DFT results

formula; space group; system; method; remark; ω_max(Γ) [cm-1]; measured
Al2Mg3O6; R3m, rhombohedral; -; rigid-ion Morse (force field); without LO-TO splitting; 819; -
Ga4Na; I4/mmm, tetragonal; +1% uniaxial strain along [001], other dimensions held; AM05; without LO-TO splitting; 238; -
rock-salt CNb; -; -; GGA-PBE; without LO-TO splitting; 518; zone-centre TO phonon = 17 THz (zone-centre optical mode, TO and LO not distinguished)
SnSe; -; sheet, +1.5% biaxial strain in its plane; MACE-MPA-0 (machine-learned potential); without LO-TO splitting; 188; -
ordered Ge0.25Si0.75; Imm2, orthorhombic; +1.5% biaxial strain in the (010) plane, other dimensions held; SevenNet-0 (machine-learned potential); without LO-TO splitting; 386; Ge0.25Si0.75 (diamond-type random alloy, Fd-3m): highest zone-centre phonon = 502 cm⁻¹ (film, 300 K, Raman scattering)
CV2; P-3m1, trigonal; +2.25% biaxial strain in the (0001) plane, other dimensions held; r²SCAN; without LO-TO splitting; 647; -
tetragonal BaO3Ti; P4mm, tetragonal; +0.5% biaxial strain in the (001) plane; GGA-PBEsol; without LO-TO splitting; 515; unstrained BaO3Ti (P4mm): highest zone-centre phonon = 515 cm⁻¹ (single crystal, Raman)
ordered Ga1.5Al0.5NP; P3m1, trigonal; -; PET-OMat-S (machine-learned potential); without LO-TO splitting; 667; -
MgSe3Te3Zn5; P3m1, trigonal; +3.38% shear strain between [11-20] and [0001]; CHGNet 0.3.0 (machine-learned potential); without LO-TO splitting; 253; -
fluorite-type Al2Cu; -; -3% biaxial strain in the (001) plane; DFT-LDA; without LO-TO splitting; 339; -
Cu3In4; I4/mmm, tetragonal; -; GGA-PBEsol; without LO-TO splitting; 201; -
Al2C3Hf5; R-3m, rhombohedral; -; SevenNet-l3i5 (machine-learned potential); without LO-TO splitting; 646; -
diamond-cubic Ge; Fd-3m; -; WC; without LO-TO splitting; 286; highest zone-centre phonon = 300.7 cm⁻¹ (diamond, single crystal, 298 K, Raman scattering)
rhombohedral Bi; -; -1.5% biaxial strain in the (0001) plane, other dimensions held; PET-OMat-S (machine-learned potential); without LO-TO splitting; 107; unstrained Bi (rhombohedral, R-3m): highest zone-centre phonon = 100 cm⁻¹ (inelastic neutron scattering)
CGePb2; Pmn21, orthorhombic; -; PET-OMAD-S (machine-learned potential); without LO-TO splitting; 469; -
β-O3Te; -; at 5 GPa; PET-MAD-S 1.6 (machine-learned potential); without LO-TO splitting; 858; -
B12Th; Fm-3m, cubic; -; SevenNet-l3i5 (machine-learned potential); without LO-TO splitting; 903; -
O6Sn3Zr; P4/mmm, tetragonal; -; GGA-PBEsol; without LO-TO splitting; 764; -
AlInN3Y; C2/m, monoclinic; on the lattice of ScInAlN3; GGA-PBEsol; without LO-TO splitting; 696; -
Sb2Te3; -; nanosheet, +0.8% uniaxial strain along a shortest lattice vector; PET-OMat-S (machine-learned potential); without LO-TO splitting; 168; -
InO6V3; R3, rhombohedral; -; PET-OMat-S (machine-learned potential); without LO-TO splitting; 622; -
rutile-type CaBr2; P42/mnm; -; PBE+D3(BJ); without LO-TO splitting; 206; -
Al2As3In4N3; Cm, monoclinic; -; SevenNet-l3i5 (machine-learned potential); without LO-TO splitting; 592; -
ordered Cd0.5Hg0.5S; P3m1, trigonal; -1% uniaxial strain along [0001]; Stillinger-Weber (force field); without LO-TO splitting; 372; -
CuPt-ordered GaP0.5As0.5; R3m, rhombohedral; -; GGA-PBE; without LO-TO splitting; 337; -
Al2AsB2N3; P3m1, trigonal; -; PET-OMat-S (machine-learned potential); without LO-TO splitting; 1053; -
ordered Ta0.5Nb0.5O2; P-421m, tetragonal; -; MACE-MPA-0 (machine-learned potential); without LO-TO splitting; 665; -
GaAlN2; P3m1; +3% uniaxial strain along [0001], other dimensions held; GGA-PBEsol; without LO-TO splitting; 662; -
W3Nb; Pm-3m; -; GGA-PBEsol; without LO-TO splitting; 227; -
Ba3TiSn2O9; P-3m1; -; SevenNet-l3i5 (machine-learned potential); without LO-TO splitting; 705; -
GaN3Sc2; Immm, orthorhombic; +3.6% uniaxial strain along [100]; GGA-PBEsol; without LO-TO splitting; 559; -
C5Sn6; C2/m, monoclinic; -; PET-OMat-S (machine-learned potential); without LO-TO splitting; 467; -